Simulation summary

Q: What does HSE06 give for orthorhombic BaZrTe3 [No. 62]?
A: The calculated VBM–CBM gap is 0.6 eV.

Q: What does r2SCAN give for tetragonal Rh2Ir [No. 141]?
A: The ωp,mid/ωp,max (principal values) is 1, the solar absorptance αs (flat surface) is 17 %, the visible light transmission (VLT) at 10 nm film thickness is 9 %, the LSPR quality factor −ε′/ε″ (λ = 633 nm) is 0.94, the reflectance at 633 nm is 80 % and the absolute reflectance anisotropy between polarizations at 633 nm is 0 points.

Task: estimate the r2SCAN with the gap of HSE06, with independent particles result for orthorhombic PbTiS3 [No. 62].
Answer: imaginary part of the film's refractive index at 248 nm 2.12 and 248 nm refractive index (RI) of the film 2.79

Task: estimate the r2SCAN result for tetragonal SmPd4Au5 [No. 83].
Answer: ρ 14.91 g/cm3, E_hull (compound itself excluded from the hull) 38 meV/atom and density of states at the Fermi energy 0.30 per eV per atom

Q: What does r2SCAN give for a (310) slab of cubic Ac4Si3 [No. 220]?
A: The specific surface energy is 0.9 J/m².

Task: estimate the r2SCAN result for cinnabar-type HgSe.
Answer: r2SCAN high-frequency relative permittivity 9.48
When HgSe (F-43m) is measured, the electronic permittivity is 12.

Task: estimate the PBEsol result for monoclinic LuCu6Ta7O22 [No. 5].
Answer: volume per atom 12 Å^3/atom

Q: What does r2SCAN+rVV10 give for a (210) slab of cubic CoIr2S4 [No. 227] (remark: may be polar)?
A: The specific surface energy is 1.5 J/m².

Task: estimate the r2SCAN result for cubic Sr4La4Al7ReO24 [No. 215].
Answer: bulk modulus B0 189 GPa

Q: What does r2SCAN+D4 give for claudetite (As2O3) [No. 14]?
A: The lowest optical phonon frequency ω_opt(Γ) is 31 1/cm, the highest Γ-point phonon frequency including LO–TO splitting is 858 1/cm and the smallest eigenvalue of the total (electronic + ionic) static dielectric tensor is 6.13.

Q: What does r2SCAN+rVV10 give for the (11-1) surface of NbTeI3 [P2/c]?
A: The specific surface energy is 0.2 J/m².

Q: What does r2SCAN+rVV10 give for Co3Se4 [C2/m]?
A: The G-modulus is 53 GPa and the Young's modulus E is 132 GPa.

Q: What does r2SCAN give for a (110) slab of tetragonal Sc5SiSe4 [No. 87]?
A: The E_vac − EF is 2.9 eV.

Q: What does the Boltzmann equation for a metal (r2SCAN, scaled by Ziman's formula, with PBEsol's spin-orbit correction) give for rhombohedral ScTaC2 [No. 166] (spin-orbit: if heavy)?
A: The phonon-limited resistivity at 77 K from the Ziman formula (r2SCAN, including any spin-orbit correction) is 2.05 μΩ·cm.

Task: estimate the r2SCAN result for TiMo4Al3 [Im-3m].
Answer: volume per atom 15 Å^3/atom

Q: What does HISS give for trigonal SrZn2N2 [No. 164]?
A: The calculated HISS band gap is 2.33 eV and the calculated Eg^dir − Eg (HISS) is 0.00 eV.
In the lab, it shows a band gap of 1.6 eV (powder).

Q: What does r2SCAN give for monoclinic Cs3SrSiSe2S2I [No. 14]?
A: The G-modulus is 6 GPa and the Young's modulus E is 16 GPa.

Task: estimate the r2SCAN result for cubic PtAs2 [No. 205].
Answer: calculated VBM–CBM gap 0.4 eV
As measured, PtAs2 (Pa-3) has a band gap of 0.8 eV (polycrystal, thermal gap, approximate, sintered sample, from 700-1000 K data, resistivity vs temperature).

Q: What does PBEsol give for cubic CoNi6Zn [No. 225]?
A: The electrical resistivity due to phonon scattering at 300 K along the least resistive direction is 3.77 μΩ·cm, the mean spin polarisation of the phonon-limited current is 79 %, the absolute value of the average spin polarisation of the phonon-limited current is 79 % and the maximum spin polarization of the phonon-limited current over all directions is 79 %.

Task: estimate the HSE06 result for orthorhombic Mg2TiS4 [No. 74].
Answer: HSE06 conduction-band complexity factor 1.3, minimum eigenvalue of the electron effective mass tensor at the HSE06 level 0.39 m_e, largest principal electron effective mass (HSE06) 3.15 m_e, minimum same-k energy spacing from the lowest conduction band to the next near the conduction band minimum in HSE06 0.47 eV, assured electron complexity factor (HSE06) 1.3 and assured HSE06 electron DOS effective mass 0.86 m_e

Task: estimate the HSE06 result for tetragonal Cu4TiS4 [No. 121].
Answer: ΔHf -0.8 eV per atom

Q: What does r2SCAN+U give for trigonal TiW3O8 [No. 156]?
A: The bulk modulus B0 is 209 GPa.

Q: What does PBEsol give for InTe-II?
A: The ΔHf is -0.3 eV per atom.
As measured, InTe (I4/mcm) has a formation enthalpy of -17.2 kcal/mol, or -0.373 eV/atom (298 K).

Q: What does Meep, on r2SCAN with the gap of VASP's r2SCAN give for soda niter (NaNO3) (gap: own, wavelength: 211, period: 109, width: 33, height: 164)?
A: The extinction ratio of the wire-grid polariser at a wavelength of 211 nm is 24.1 dB and the transmittance of the wire-grid polariser at a wavelength of 211 nm is 28 %.

Q: What does Boltzmann equation in r2SCAN, with W's mass set to 96 give for rhombohedral ordered W0.5Mo0.5O3 [No. 146] (temperature: 300, mass of: W, mass: 96.0)?
A: The off-diagonal share of the phonon thermal conductivity at 300 K from r2SCAN Boltzmann transport with one atomic species assigned a different mass is 16.05 %, the Γ_4ph/Γ_total of heat-carrying phonons at 300 K (r2SCAN, BTE, mass of one element changed) is 7.6 %, the mean free path above which phonons carry half of the heat at 300 K (Boltzmann transport equation, r²SCAN, altered mass for one element) is 11.6 nm, the r2SCAN phonon thermal conductivity in the a direction at 300 K from Boltzmann transport theory with one element's mass artificially altered is 4.62 W/(m K), the κl,b (300 K, BTE, r2SCAN, mass substitution on one element) is 4.62 W/(m K) and the κL along c at 300 K (r2SCAN BTE, mass of one atomic species changed) is 4.85 W/(m K).

Task: estimate the r2SCAN result for a (01-13) slab of trigonal MgCdInAsSe2 [No. 156].
Answer: specific surface energy 0.5 J/m²

Q: What does r2SCAN, from the optical spectrum give for monoclinic MgAl2Zr7N11 [No. 8] (wavelength: 555, thickness: 200)?
A: The ħω_p (Drude) is 2.91 eV.

Task: estimate the r2SCAN result for rhombohedral BeV4Se7S [No. 160].
Answer: ΔHf -1.0 eV per atom

Q: What does r2SCAN give for tetragonal LiInGa2 [No. 123]?
A: The ΔHf is -0.1 eV per atom.

Task: estimate the r2SCAN result for Pd3S4 [Fd-3m].
Answer: ρ 5.87 g/cm3, cohesive energy of the solid 3.77 eV per atom and density of states at the Fermi energy 0.278 per eV per atom

Q: What does an optimally tuned hybrid with spin-orbit coupling give for B3 BeSe?
A: The calculated VBM–CBM gap is 4.0 eV.
As measured, it has a band gap of 4.3 eV (adamantine, 300 K).

Q: What does Boltzmann equation in PET-MAD, on a structure that the potential relaxed and DFT didn't give for tetragonal Pt2ZrO4 [No. 88] (temperature: 300, grain: 50)?
A: The κl,avg (grain size 50 nm, 300 K, MLIP-BTE) is 6.60 W/(m K).